{"compound": "L10 PtMn", "system": "+3% equibiaxial strain in (100)", "method": "HSE", "calculated band gap [eV]": 0.00, "expt.": "unstrained PtMn (P4/mmm): band gap 0 eV (metallic, no gap)"}
{"compound": "rhombohedral BaCaBiBr", "space_group": "R-3m", "system": "-4.5% [1-100] uniaxial strain, lateral dimensions fixed", "method": "WC", "calculated band gap [eV]": 1.94}
{"compound": "monoclinic C₈H₈I₄", "space_group": "P2₁/c", "system": "ε_[010] = +2%, uniaxial", "method": "DSH", "calculated band gap [eV]": 4.56}
{"compound": "orthorhombic Cs₃Na₆SbAs₂O₁₂", "space_group": "I222", "system": "applied [010]–[001] shear of +4.5%", "method": "HSE", "calculated band gap [eV]": 4.64}
{"compound": "cubic AgBC₄N₄ (silver tetracyanoborate)", "space_group": "P-43m", "system": "ε_[001] = +1.6%, uniaxial", "method": "r²SCAN", "calculated band gap [eV]": 4.52}
{"compound": "theta-Al2O3", "space_group": "C2/m", "system": "+1.12% shear strain between [100] and [010]", "method": "DD-r2SCANH", "calculated band gap [eV]": 8.45, "expt.": "unstrained Al2O3 (θ, C2/m): band gap 7.4 eV"}
{"compound": "monoclinic Sb₂STe₂", "space_group": "P2/m", "system": "ε_[010] = -1%, uniaxial", "method": "B3PW91", "calculated band gap [eV]": 0.92}
{"compound": "tetragonal CaMgSb", "space_group": "I4/mmm", "method": "r²SCAN", "calculated band gap [eV]": 0.00}
{"compound": "orthorhombic barium disilicide", "system": "+0.75% equibiaxial strain in (010)", "method": "HSE", "calculated band gap [eV]": 1.40, "expt.": "unstrained BaSi2 (orthorhombic BaSi2 type, Pnma): band gap 1.3 eV (300 K, indirect)"}
{"compound": "rhombohedral Al (aluminum)", "space_group": "R-3m", "method": "BEEF-vdW", "calculated band gap [eV]": 0.00, "expt.": "Al (Fm-3m): band gap 0 eV (a metal, no gap)"}
{"compound": "Nd2CuO4", "space_group": "I4/mmm", "system": "at 4.5 GPa", "method": "r2SCAN-L", "calculated band gap [eV]": 0.00}
{"compound": "monoclinic Ru₂Co₈Ni", "space_group": "C2/m", "method": "HSE", "calculated band gap [eV]": 0.00}
{"compound": "monoclinic GeBiSbTe₄", "space_group": "Cm", "system": "-3.6% equibiaxial strain in (100)", "method": "HSE", "calculated band gap [eV]": 0.17, "expt.": "unstrained GeBiSbTe4 (trigonal, R-3m): band gap 0.2 eV"}
{"compound": "rhombohedral AgAu₂Sn₄", "space_group": "R-3m", "method": "HSE", "calculated band gap [eV]": 0.00}
{"compound": "VFe", "space_group": "Imma", "method": "DFT-LDA", "calculated band gap [eV]": 0.00}
{"compound": "monoclinic PtSi₂O₄", "space_group": "P2₁/c", "system": "-3% [100] uniaxial strain, lateral dimensions fixed", "method": "HSE", "calculated band gap [eV]": 2.11}
{"compound": "orthorhombic TiCoRhSi", "space_group": "Cmmm", "system": "+2% equibiaxial strain in (001)", "method": "WC", "calculated band gap [eV]": 0.00}
{"compound": "orthorhombic NiAg", "space_group": "Pmma", "system": "alternating spin-up and spin-down (010) planes", "method": "TM", "calculated band gap [eV]": 0.00}
{"compound": "coesite (silicon dioxide)", "system": "+2% equibiaxial strain in (100)", "method": "GW (G₀W₀@r2SCAN)", "calculated band gap [eV]": 8.82, "expt.": "unstrained SiO2 (quartz, P3121): band gap 9.0 eV (approximate)"}
{"compound": "orthorhombic V₄O₉", "space_group": "Pnma", "system": "ε_[010] = +0.5%, uniaxial", "method": "GGA-PBEsol", "calculated band gap [eV]": 0.00}
{"compound": "monoclinic Sc₅Ni", "space_group": "C2/m", "system": "under 2 GPa", "method": "BLYP", "calculated band gap [eV]": 0.00}
{"compound": "tetragonal Nb₃Al₂", "space_group": "P4/mbm", "method": "vdW-DF-C09", "calculated band gap [eV]": 0.00}
{"compound": "Nb3Ru6AlNi2", "space_group": "Immm", "system": "on the lattice of Nb3Ru6Ti2Al", "method": "GGA-PBEsol", "calculated band gap [eV]": 0.00}
{"compound": "FeCN2", "space_group": "P63/mmc", "method": "GGA-PBEsol", "remark": "not the ground state", "calculated band gap [eV]": 0.00}